First-principles data

When tetragonal NaCdAsO$_4$ in I$\bar{4}$ is calculated with DFT-HSE06, the calculated bandgap energy is 4.17 eV. When cubic HfAuLi$_2$ in F$\bar{4}$3m (keeping the HfAuZn$_2$ lattice) is calculated with SCAN, the calculated bandgap energy is 0.00 eV. When CsRbTe in P4/nmm (-1.5% biaxial strain in the (001) plane) is calculated with DFT-HSE06, the calculated bandgap energy is 2.63 eV. We ran DFT-PBEsol on monoclinic MgP$_2$O$_6$ in C2/m (keeping the MgAs$_2$O$_6$ lattice) and found that its calculated bandgap energy is 4.25 eV. When WMoTaC3 in P-6 is calculated with DFT-HSE06, the calculated bandgap energy is 0.00 eV. When Ga6Sb3Se2S in C2/m is calculated with DFT-PBEsol, the calculated bandgap energy is 0.00 eV. We ran RS-DDH on orthorhombic KHSe in Ama2 and found that its calculated bandgap energy is 5.35 eV. When tetragonal MoCu$_2$Ni in P4/mmm is calculated with DFT-HSE06, the calculated bandgap energy is 0.00 eV. We ran vdW-DF-cx on monoclinic KNa$_2$POS$_3$ in Cm (P = 1 GPa) and found that its calculated bandgap energy is 3.19 eV. When tetragonal Ag$_2$InBS$_4$ in I$\bar{4}$ ((001) plane strained biaxially by +2%) is calculated with PBEsol+D3, the calculated bandgap energy is 0.93 eV. When rhombohedral LiZnSeCl in R3m is calculated with DFT-HSE06, the calculated bandgap energy is 3.27 eV. We ran MGGAC on CsLiS in P-6m2 (on the lattice of CsLiSe) and found that its calculated bandgap energy is 3.35 eV. When orthorhombic SnS in Pnma ((001) plane strained biaxially by -1.5%) is calculated with DFT-HSE06, the calculated bandgap energy is 1.27 eV. Experiment gives unstrained SnS (Pnma) a band gap of 1.1 eV. We ran DFT-HSE06 on rhombohedral Mg$_2$Zn$_5$S$_7$ in R3m and found that its calculated bandgap energy is 3.51 eV. We ran DFT-r2SCAN on tetragonal TaVW$_4$Mo$_2$ in P$\bar{4}$m2 and found that its calculated bandgap energy is 0.00 eV. We ran DFT-HSE06 on Ca2CuS3 in Immm and found that its calculated bandgap energy is 0.00 eV. We ran HSEsol on monoclinic WMoNi$_2$ in Pm and found that its calculated bandgap energy is 0.00 eV. We ran HSE03 on Ti$_2$CGe MAX phase ((10$\bar{1}$0) biaxial strain, ε$_∥$ = +1.5%, ε$_⊥$ = 0) and found that its calculated bandgap energy is 0.00 eV. Experimentally, unstrained Ti2CGe (P63/mmc) has a band gap of 0 eV (a metal, no gap). When ZnV2O6 in C2 (+1.8% shear strain between [010] and [001]) is calculated with N12-SX, the calculated bandgap energy is 4.06 eV. Experiment gives unstrained ZnV2O6 (C2/m) a band gap of 2.09 eV (powder, diffuse reflectance). We ran sX-LDA on tetragonal RhCu$_2$Zn$_4$ in I4/mmm (keeping the RhPt$_2$Zn$_4$ lattice) and found that its calculated bandgap energy is 0.00 eV. When monoclinic ScNbS$_4$ in P2/c is calculated with MVS, the calculated bandgap energy is 0.65 eV. When orthorhombic Cd$_2$Hg$_2$STe$_3$ in Pmm2 is calculated with TASK, the calculated bandgap energy is 0.67 eV. We ran DFT-HSE06 on triclinic MgZn$_3$CdTe$_5$ in P1 and found that its calculated bandgap energy is 2.35 eV. We ran GW (G₀W₀@r²SCAN) on Mg2In3AlO8 in R-3m (on the lattice of Cd2In3AlO8) and found that its calculated bandgap energy is 3.51 eV. We ran PBE0 on 3C-AlN (P = 16 GPa) and found that its calculated bandgap energy is 5.35 eV. Experiment gives AlN (zincblende, F-43m) at ambient pressure a band gap of 5.4 eV (298 K). When InAlSe2Te in Cm (+1.6% biaxial strain in the (001) plane, other dimensions held) is calculated with TM, the calculated bandgap energy is 0.00 eV. When InCu2Sn4 in R-3m is calculated with r²SCAN+SOC, the calculated bandgap energy is 0.00 eV. When In2AlAs3 in C2221 (on the lattice of In2AlP3) is calculated with HSE12, the calculated bandgap energy is 2.11 eV. When double perovskite MgLa$_2$GeO$_6$ (P = 15 GPa) is calculated with DFT-HSE06, the calculated bandgap energy is 6.01 eV. We ran DFT-HSE06 on tetragonal AgPN$_2$ in I$\bar{4}$2d (P = 8 GPa) and found that its calculated bandgap energy is 3.57 eV. We ran revPBE0 on Ta2O5 in Cmmm (+5.4% shear strain between [100] and [010]) and found that its calculated bandgap energy is 4.58 eV. Experimentally, unstrained Ta2O5 (phase not stated) has a band gap of 3.9 eV. We ran DFT-r2SCAN on rhombohedral SnSiGe$_2$ in R3m and found that its calculated bandgap energy is 0.00 eV.